First-principles data

Formula, Symmetry, measured, Theory, Calculated E_gap [eV]
barium zirconate, "I4/mcm, No. 140", "BaZrO3 (Pm-3m): band gap 5.02 eV (powder, diffuse reflectance)", HSE06@PBE, 5.11